First-principles data

crystal; symmetry; system; method; remark; result; experimental value
Sr2ZrTiO6; I4/m; compare: mixture; DFT-LDA; -; "DFT-LDA atomic volume 12.36 Å³/atom; LDA-calculated formation enthalpy ΔHf at 0 K -3.587 eV/atom"; -
monoclinic dysprosium oxide; C2/m; compare: structure; DFT-LDA; 4f levels left out; "DFT-LDA atomic volume 13.07 Å³/atom; LDA-calculated formation enthalpy ΔHf at 0 K -3.920 eV/atom"; Dy2O3 (Ia-3): volume = 15.01 Å³/atom (diffraction), formation enthalpy = -1860 kJ/mol
Bi3ThO4F5; P2_1/m; compare: mixture; DFT-LDA; -; "DFT-LDA atomic volume 14.47 Å³/atom; LDA-calculated formation enthalpy ΔHf at 0 K -2.730 eV/atom"; -
rock-salt InN; Fm-3m; compare: structure; DFT-LDA; -; "DFT-LDA atomic volume 12.21 Å³/atom; LDA-calculated formation enthalpy ΔHf at 0 K 0.011 eV/atom"; InN (P63mc): volume = 15.39 Å³/atom (diffraction), formation enthalpy = -4.2 kcal/mol (298 K)
BaSrZr2O6; Imm2; compare: mixture; DFT-LDA; -; "DFT-LDA atomic volume 13.79 Å³/atom; LDA-calculated formation enthalpy ΔHf at 0 K -3.645 eV/atom"; -
barium titanate; Cmc2_1; compare: structure; DFT-LDA; -; "DFT-LDA atomic volume 12.96 Å³/atom; LDA-calculated formation enthalpy ΔHf at 0 K -3.457 eV/atom"; "BaTiO3 (P4mm): formation enthalpy = -1659.8 kJ/mol (298 K); BaTiO3 (R3m): volume = 12.85 Å³/atom (diffraction)"
NiZnGe; F-43m; compare: mixture; DFT-LDA; -; "DFT-LDA atomic volume 13.96 Å³/atom; LDA-calculated formation enthalpy ΔHf at 0 K -0.219 eV/atom"; -
Hg6B8O15; P2/c; compare: mixture; DFT-LDA; -; "DFT-LDA atomic volume 12.66 Å³/atom; LDA-calculated formation enthalpy ΔHf at 0 K -1.927 eV/atom"; -
KNiBr3; P6_3/mmc; compare: mixture; DFT-LDA; -; "DFT-LDA atomic volume 24.43 Å³/atom; LDA-calculated formation enthalpy ΔHf at 0 K -0.872 eV/atom; maximum atomic moment m_max within the LDA 1.18 μ_B"; -
CsLi2Ba2MgF9; P6_3/mmc; compare: mixture; DFT-LDA; -; "DFT-LDA atomic volume 12.66 Å³/atom; LDA-calculated formation enthalpy ΔHf at 0 K -3.649 eV/atom"; -
Cd2SnS4; Imma; compare: mixture; DFT-LDA; -; "DFT-LDA atomic volume 22.15 Å³/atom; LDA-calculated formation enthalpy ΔHf at 0 K -0.515 eV/atom"; -
SmBi3; Pm-3m; compare: mixture; DFT-LDA; 4f levels left out; "DFT-LDA atomic volume 28.57 Å³/atom; LDA-calculated formation enthalpy ΔHf at 0 K -0.463 eV/atom"; -
Ta11W3Pt2Se2; P4mm; compare: mixture; DFT-LDA; -; "DFT-LDA atomic volume 16.86 Å³/atom; LDA-calculated formation enthalpy ΔHf at 0 K -0.334 eV/atom"; -
Li4In; R-3m; compare: mixture; DFT-LDA; -; "DFT-LDA atomic volume 16.82 Å³/atom; LDA-calculated formation enthalpy ΔHf at 0 K -0.262 eV/atom"; -
KNi2S3; R-3m; compare: mixture; DFT-LDA; -; "DFT-LDA atomic volume 18.86 Å³/atom; LDA-calculated formation enthalpy ΔHf at 0 K -0.700 eV/atom"; -
CaNi5Si3; Cmcm; compare: mixture; DFT-LDA; -; "DFT-LDA atomic volume 13.05 Å³/atom; LDA-calculated formation enthalpy ΔHf at 0 K -0.676 eV/atom"; -